Simulation summary

ordered ZrI$_{1.5}$Br$_{0.5}$ (Pmn2$_{1}$, no. 31) by HSE → computed energy gap 0.8 eV
KCu4As2 (R-3m) by r²SCAN → total magnetic moment per atom 0.0 μ_B/atom
RbNbOCl4 (C2) by HSE06+D3 → E$_{f}$ -2.0 eV atom⁻¹
cubic perovskite BaNbO$_{3}$ by PBE0 → total magnetic moment per atom 0.0 μ_B/atom
LiBiS2 (R-3m) by r²SCAN → E$_{f}$ -0.8 eV atom⁻¹
TlCl$_{3}$ (C2/m, no. 12) by r2SCAN+rVV10 → computed E$_{g}$ (direct) 2.58 eV
NaYS2 (R-3m) by r2SCAN+rVV10 → volume per atom 22 A^3/atom; vs expt.: volume = 22.49 Å³/atom (302 K, diffraction)
Ba$_{2}$Nb$_{2}$O$_{7}$ (Cmc2$_{1}$, no. 36) by r2SCAN, an upper bound → stabilisation energy of the polar phase relative to the non-polar reference 3.0 meV atom⁻¹, ferroelectric switching barrier 3.0 meV atom⁻¹
KTaF$_{6}$ (P4$_{2}$/mcm, no. 132) by r2SCAN+rVV10 → total magnetic moment per atom 0.0 μ_B/atom
CuGa5Se8 (P-4) by r²SCAN → E$_{f}$ -0.7 eV atom⁻¹
Ge$_{4}$Te$_{3}$I$_{2}$ (Cm, no. 8) by r2SCAN+rVV10 → m$_{h}$* along the heaviest direction 1.69 m_e, energy separation to the next band at the valence band maximum 0.48 eV, smallest vertical gap to the next band up among states near the conduction band edge 0.03 eV, minimum energy spacing between the highest and second-highest valence bands near the band edge 0.27 eV, hole effective mass averaged in the layer plane 0.19 m_e
Hg$_{3}$B$_{2}$F$_{7}$ (R-3m, no. 166) by r2SCAN+rVV10 → minimum ħω_p over polarizations 0.45 eV, integrated solar absorptance A$_{sol}$ of an optically flat surface 65 %, negative of the ratio of the real to the imaginary part of the permittivity at 633 nm 0.88, optical reflectance for 633 nm light 45 %
Na2PdCl4 (P4/m) by r²SCAN → E$_{f}$ -1.5 eV atom⁻¹
ThSiI (P-3m1, no. 164) by isotropic Eliashberg theory in PBEsol → superconducting T$_{c}$ within the isotropic approximation to Eliashberg theory 0.0 K
Zr$_{2}$SeS$_{2}$ (Immm, no. 71) by r²SCAN → minimum ħω_p over polarizations 2.60 eV, integrated solar absorptance A$_{sol}$ of an optically flat surface 52 %, light transmittance τ$_{v}$ of a layer of thickness 200 nm under daylight illumination 1 %
Li$_{2}$ZnGa (R-3m, no. 166) by r2SCAN+rVV10 → E$_{f}$ -0.3 eV atom⁻¹